First-principles data

HSE06 gives the UO3 (100) surface (space group P2_12_12_1) (slab thickness = 7.8 Å) a computed minimum direct band gap of 3.703 eV. When bulk UO3 (P21) is measured, the band gap is 2.17 eV (experimental value quoted from Idriss).